Simulation summary

Compound  Symmetry  Theory  Enthalpy of formation [eV/atom]  observed
Bi25BO40  P23, No. 195  r²SCAN  -1.29  -
RbGe4Nb16Te16  P4/m, No. 83  r2SCAN+rVV10  -0.62  -
KErS2 (potassium erbium sulfide)  R-3m, No. 166  r²SCAN  -2.19  -
ScTiN (scandium titanium nitride)  R-3m, No. 166  r²SCAN  -1.40  -
wolframite-type nickel(II) tungstate  -  r2SCAN+U+rVV10  -1.95  formation enthalpy = -1128 kJ/mol (298 K)
Zn3Ge7P6  I-43m, No. 217  r²SCAN  -0.21  -
Ag2AlF5 (silver aluminum fluoride)  Immm, No. 71  r2SCAN+rVV10  -2.56  -
Ni5BeGa2B2  P4/mbm  r²SCAN  -0.22  -
Ba2TaVO6 (barium tantalum vanadium oxide)  I4/mmm, No. 139  PBE0  -3.10  -
intermetallic BaY4Ga5  Cmcm, No. 63  r2SCAN+rVV10  -0.67  -
CsGa3Zr3Te3 (cesium gallium zirconium telluride)  Immm, No. 71  r2SCAN+rVV10  -0.85  -
intermetallic Mn3Pd2  C2/m, No. 12  r2SCAN+rVV10  -0.41  -
ScSiS3  C2/m, No. 12  r²SCAN  -1.39  -
LaIr2Ga3  Cmcm  r²SCAN  -0.75  -
CsTaWO6 (cesium tantalum tungsten oxide)  P4_122, No. 91  r²SCAN  -2.73  -
Ag8Be4Sn2TaMoTe16  P1, No. 1  r2SCAN+rVV10  -0.11  -
Co2FeSi (cobalt iron silicide)  F-43m, No. 216  r²SCAN  -0.19  Co2FeSi (Fm-3m): formation enthalpy = -154 kJ/mol (powder, 298 K, high-temperature direct synthesis calorimetry)
NaNdS2  R-3m  r2SCAN+rVV10  -2.09  -
Mn4SiSe8  F-43m, No. 216  r²SCAN  -0.64  -
intermetallic PrPtGa2  Cmcm, No. 63  r²SCAN  -0.95  -
KYCdTe3 (potassium yttrium cadmium telluride)  Cmcm, No. 63  HSE06  -1.25  -
AuReO4 (gold rhenium oxide)  Cmcm, No. 63  r²SCAN  -1.20  -
Mn4Fe6Hg3  P-4m2  r²SCAN  0.07  -
Tl4Sr8PdNb10WO40  Pm, No. 6  r2SCANh  -2.77  -